{"formula": "SrAu2CuGe", "sg": "Imm2, orthorhombic", "xc": "rVV10", "density of states within about 0.2 eV of the Fermi level [states/eV per atom]": 0.429}
{"formula": "NaAgAl2S4", "sg": "I-4, tetragonal", "case": "biaxial ε∥ = +2%, (001) plane", "xc": "r²SCAN", "energy relative to the unstrained cell [meV/atom]": 2.278, "mean in-plane stress, positive in tension [GPa]": 0.831}
{"formula": "Ti2TaAl3", "sg": "P-3m1, trigonal", "xc": "GGA-PBEsol", "remark": "without LO-TO splitting", "top optical phonon [cm⁻¹]": 344}
{"formula": "K3RbAg2Bi2", "sg": "Pm, monoclinic", "xc": "LC-ωPBE", "lowest optical phonon at the zone centre (negative if imaginary) [cm⁻¹]": 46.78}
{"formula": "YRhNi", "sg": "Imma, orthorhombic", "xc": "HSE", "density of states within about 0.2 eV of the Fermi level [states/eV per atom]": 0.707}
{"formula": "VPt2S5Se", "sg": "P3m1, trigonal", "xc": "DFT-LDA", "remark": "doubtful: it includes the strain energy of another functional's geometry", "energy of formation [eV per atom]": -0.60}
{"formula": "Ba3Sr5Sn16", "sg": "Pm", "xc": "GGA-PBEsol", "volume [Å³ per atom]": 31.6}
{"formula": "Sc3S4", "sg": "I4/mmm, tetragonal", "case": "biaxial ε∥ = -0.8%, (100) plane", "xc": "GGA-PBEsol", "density of states within about 0.2 eV of the Fermi level [states/eV per atom]": 0.257, "energy relative to the unstrained cell [meV/atom]": 1.802, "mean in-plane stress, positive in tension [GPa]": -1.967}
{"formula": "Ti2Sn", "sg": "Cmmm, orthorhombic", "xc": "HSE", "density of states within about 0.2 eV of the Fermi level [states/eV per atom]": 0.679}
{"formula": "boron nitride", "sg": "F-43m, cubic", "case": "+2.25% shear deformation between [110] and [001]", "xc": "DFT-LDA", "computed smallest direct gap [eV]": 8.426, "experiment": "BN (hexagonal layered, P63/mmc): smallest direct gap 6.36 eV (film, 300 K, photocurrent excitation spectroscopy)"}
{"formula": "V2Al", "sg": "Cmcm, orthorhombic", "xc": "GGA-PBEsol", "computed band gap [eV]": 0.00}
{"formula": "Sc2CdGa", "sg": "Fm-3m, cubic", "xc": "r²SCAN", "volume [Å³ per atom]": 20.2}
{"formula": "InGaS2Se", "sg": "Cmc21, orthorhombic", "xc": "rVV10", "mean electron mass [electron masses]": 0.13}
{"formula": "BiAg2GaS4", "sg": "I-4", "xc": "HSE12s", "mean electron mass [electron masses]": 0.71}
{"formula": "Ba3TiS4O", "sg": "R3m, rhombohedral", "xc": "GGA-PBEsol", "energy of formation [eV per atom]": -2.07}
{"formula": "LaAgMg3In2", "sg": "P-4m2, tetragonal", "xc": "TM", "density of states within about 0.4 eV of the Fermi level [states/eV per atom]": 0.476}
{"formula": "β-cristobalite silicon dioxide", "sg": "I-42d, tetragonal", "case": "+1% strain applied along the [100] axis", "xc": "HSE", "volume [Å³ per atom]": 15.7, "experiment": "unstrained SiO2 (P3221): volume 12.55 Å³/atom (diffraction)"}
{"formula": "CaAlInO4", "sg": "P21/m, monoclinic", "xc": "r²SCAN+D4", "remark": "doubtful: it includes the strain energy of another functional's geometry", "energy of mixing from CaAl2O4 and CaIn2O4 in the P21/m structure [meV/atom]": 30.4}
{"formula": "Sc2AgZn", "sg": "Cmcm", "xc": "GGA-PBEsol", "lowest optical phonon at the zone centre (negative if imaginary) [cm⁻¹]": 28.88, "electron-phonon coupling constant λ": 0.443, "electrons' mean free path at 300 K [nm]": 3.809}
{"formula": "MgCd2BiClI2", "sg": "Pm, monoclinic", "xc": "MACE-MPA-0 (machine-learned potential)", "volume [Å³ per atom]": 40.2}
{"formula": "TiTaWMo", "sg": "Pmmm, orthorhombic", "xc": "DFT-LDA", "density of states within about 0.2 eV of the Fermi level [states/eV per atom]": 1.274, "mean Fermi velocity [10⁵ m/s]": 4.678}
{"formula": "Sc5InN6", "sg": "Pmmm", "xc": "DD-RSH-CAM", "computed band gap [eV]": 1.70}
{"formula": "Ir3Si", "sg": "P4/mmm, tetragonal", "xc": "HSE", "lowest optical phonon at the zone centre (negative if imaginary) [cm⁻¹]": 35.86}
{"formula": "alpha-boron", "sg": "R-3m, rhombohedral", "case": "biaxial ε∥ = +2.4%, (0001) plane", "xc": "r²SCAN", "static permittivity": 9.2, "experiment": "unstrained B (phase not stated): static permittivity 12 (approximate)"}
{"formula": "MgTaRh2", "sg": "P4/mmm, tetragonal", "xc": "TPSS", "density of states within about 0.2 eV of the Fermi level [states/eV per atom]": 0.756, "mean Fermi velocity [10⁵ m/s]": 3.741}
{"formula": "2H-tungsten diselenide", "sg": "P63/mmc, hexagonal", "case": "+4.5% shear deformation between [1-100] and [11-20]", "xc": "r²SCAN+rVV10", "energy relative to the unstrained cell [meV/atom]": 10.46, "shear stress [GPa]": 3.591}
{"formula": "SrNi2F6", "sg": "P-31m, trigonal", "xc": "r²SCAN+rVV10", "volume [Å³ per atom]": 13.6}
{"formula": "K2LiTlI4", "sg": "P2/m", "xc": "r²SCAN", "lowest optical phonon at the zone centre (negative if imaginary) [cm⁻¹]": -90.56, "mean electronic relative permittivity": 3.444, "long-wavelength refractive index (mean over directions)": 1.856}
{"formula": "Sc3Pt2Zn", "sg": "P4/mmm, tetragonal", "xc": "MS1", "volume [Å³ per atom]": 17.9}
{"formula": "AgMnO2", "sg": "C2/m, monoclinic", "case": "biaxial ε∥ = +1%, (100) plane", "xc": "TPSS", "remark": "not the ground state", "density of states within about 0.2 eV of the Fermi level [states/eV per atom]": 0.068, "spin polarisation near the Fermi level [%]": 76.38, "largest spin moment on one atom [μB]": 3.612}
{"formula": "Pt3Ni2Ag", "sg": "P4/mmm", "xc": "r²SCAN", "remark": "doubtful", "volume [Å³ per atom]": 14.2}
{"formula": "9R-barium metasilicate", "case": "-4.5% uniaxial deformation along [1-100], cell otherwise fixed", "xc": "r²SCAN", "remark": "without LO-TO splitting", "top optical phonon [cm⁻¹]": 832}